Simulation summary

1. Nb3Si2 in No. 127, -1.6% (100) biaxial strain: PBEsol average volume per atom 15.3 Å3/atom
2. RuCo2Ir2ZnGa2 in P4mm: PBEsol average volume per atom 12.9 Å3/atom
3. C10H12Br2CuN4O2 in No. 2: r2SCAN+D3(BJ)-ATM average volume per atom 10.7 Å3/atom [experimental value: volume = 10.84 Å³/atom (123 K, diffraction)]
4. B82 Ni2In: PBEsol average volume per atom 13.4 Å3/atom [experimental value: volume = 12.97 Å³/atom (diffraction)]
5. HfCr2N in No. 8: PBEsol (remark: doubtful) average volume per atom 12.1 Å3/atom
6. MgV2O2F8 in C2/m, -2% biaxial strain in the (001) plane: r2SCAN+D3(BJ) average volume per atom 13.4 Å3/atom
7. As8Te3 in R-3m, -1.5% biaxial strain in the (0001) plane: r2SCAN+D3(BJ) average volume per atom 24.0 Å3/atom
8. BaScB2O6 in R-3, -1% uniaxial strain along [1-100]: SevenNet-0 (machine-learned potential) average volume per atom 13.6 Å3/atom
9. Cd2MgSbBi in Cmc21: PBEsol average volume per atom 24.9 Å3/atom
10. Sn3Ge2Si in P3m1, +1.5% biaxial strain in the (0001) plane: r²SCAN average volume per atom 29.0 Å3/atom
11. 1T-hafnium(IV) selenide in No. 164: r2SCAN+rVV10 average volume per atom 25.2 Å3/atom
12. Si2C3 in No. 44, under an applied pressure of 1 GPa: rev-vdW-DF2 average volume per atom 10.2 Å3/atom